DFT results

Q: What does MACE-MPA-0 (machine-learned potential) give for VW [I41/amd]?
A: The relative energy E$_{rel}$ (reference: Cmmm ordering) is -0.223 meV atom⁻¹.

Q: What does rev-vdW-DF2 give for PbGeO2 [P4mm]?
A: The theoretical smallest direct gap is 1.900 eV.

Task: estimate the r²SCAN result for FeCuSiO$_4$ [No. 62].
Answer: magnetic moment 0.71 μB/atom

Task: estimate the SCAN result for ZrBrCl [No. 129] (fixed TiBrCl cell).
Answer: density of states within about 0.2 eV of the Fermi energy 1.536 states/eV per atom

Task: estimate the r²SCAN result for TaNbP$_2$ (tantalum niobium phosphide) [No. 44] (-2% equibiaxial strain in (010)).
Answer: lowest zone-centre optic mode frequency (negative when imaginary) 167.6 cm-1

Q: What does GGA-PBE give for intermetallic PtCu$_3$Al [No. 160]?
A: The c-axis resistivity–mean free path product is 14.44 10⁻¹⁶ Ω m².

Q: What does GGA-PBE give for SnHfGe$_2$O$_8$ [No. 8] (fixed HfTiGe$_2$O$_8$ cell)?
A: The mean distance to the closest neighbouring atom is 1.907 angstrom and the average distance from the Sn site to its 6 nearest neighbors is 2.052 angstrom.

Task: estimate the SevenNet-0 (machine-learned potential) result for GeZrO4 [Cmmm].
Answer: bulk modulus K 196 GPa
Experiment gives GeZrO4 (I41/a) a bulk modulus of 238 GPa.

Task: estimate the PET-MAD-S 1.6 (machine-learned potential) result for Ca$_2$ZnF$_6$ (calcium zinc fluoride) [No. 71].
Answer: formation energy from the elements -3.65 eV/atom

Task: estimate the GGA-PBE result for Mg3CdZn2O6 [Cm] (+2% biaxial strain in the (001) plane).
Answer: E$_{strain}$ 4.544 meV atom⁻¹ and mean in-plane normal stress in the tension-positive convention 2.891 GPa

Task: estimate the DFT-LDA result for α-Co [No. 194] (10 GPa).
Answer: magnetic moment 1.50 μB/atom
In experiments on Co (P63/mmc) at ambient pressure, the saturation moment per atom is 1.7 μB (0 K).

Task: estimate the WC result for intermetallic V$_2$Ir$_3$Cu$_3$ [No. 115] (5 GPa).
Answer: magnetic moment 0.16 μB/atom

Q: What does GGA-PBEsol give for intermetallic SrPb$_3$ [No. 221] (+3% equibiaxial strain in (111))?
A: The cell volume per atom is 31.3 A^3/atom.
As measured, unstrained SrPb3 (P4/mmm) has a volume of 30.84 Å³/atom (diffraction).

Q: What does AM05 give for Sr$_2$ZrO$_4$ (strontium zirconium oxide) [No. 55] ((010)-plane biaxial strain: +1%, cell clamped out of plane)?
A: The theoretical bandgap energy is 3.46 eV.

Task: estimate the SevenNet-l3i5 (machine-learned potential) result for Cu$_2$CdZnO$_4$ (copper cadmium zinc oxide) [No. 123].
Answer: cell volume per atom 10.8 A^3/atom

Task: estimate the r²SCAN result for InBNAs [No. 160] (2 GPa).
Answer: theoretical bandgap energy 0.00 eV

Task: estimate the r²SCAN+rVV10 result for GeBi$_2$S$_2$Te$_2$ [No. 119].
Answer: formation energy from the elements -0.09 eV/atom

Task: estimate the PET-MAD-S 1.6 (machine-learned potential) result for WTiRu$_2$O$_8$ (tungsten titanium ruthenium oxide) [No. 10].
Answer: isotropic shear modulus μ (Hill approximation) 94.09 GPa, Young's modulus (Voigt–Reuss–Hill average) 247.3 GPa, Poisson's ratio from the Hill-averaged bulk and shear moduli 0.314, longitudinal wave velocity of the polycrystalline aggregate 6.919 km/s, transverse acoustic velocity v$_T$ in polycrystalline form 3.602 km/s and elastic-constant Debye temperature T$_D$ 544.2 K

Task: estimate the GGA-PBEsol result for Zn$_6$S$_3$SeTe$_2$ [No. 156] ((0001)-plane biaxial strain: +1.6%, cell clamped out of plane).
Answer: electron band mass 0.11 mₑ

Q: What does GGA-PBE give for GaBP$_2$ [No. 115] (fixed AlBP$_2$ cell)?
A: The mean distance to the closest neighbouring atom is 2.127 angstrom and the average distance from the Ga site to its 4 nearest neighbors is 2.322 angstrom.

Task: estimate the r²SCAN result for Hf$_2$SiGe [No. 47] (remark: doubtful).
Answer: Fermi-surface average of v$_F$ 5.356 10⁵ m/s

Q: What does PBEsol0 give for InAlN$_2$ (indium aluminum nitride) [No. 156]?
A: The theoretical smallest direct gap is 2.544 eV.
Measurements on Al0.5In0.5N (alloy, wurtzite, P63mc) find an optical gap of 2.56 eV (film, sputtered on sapphire, degenerate n-type 10^20-10^21 cm-3, Burstein-Moss shifted).

Q: What does GGA-PBEsol give for CsRbO [F-43m] (-0.5% biaxial strain in the (001) plane)?
A: The cell volume per atom is 27.1 A^3/atom.

Q: What does MACE-MPA-0 (machine-learned potential) give for HfSiCSn [P3m1]?
A: The formation energy from the elements is 0.34 eV/atom.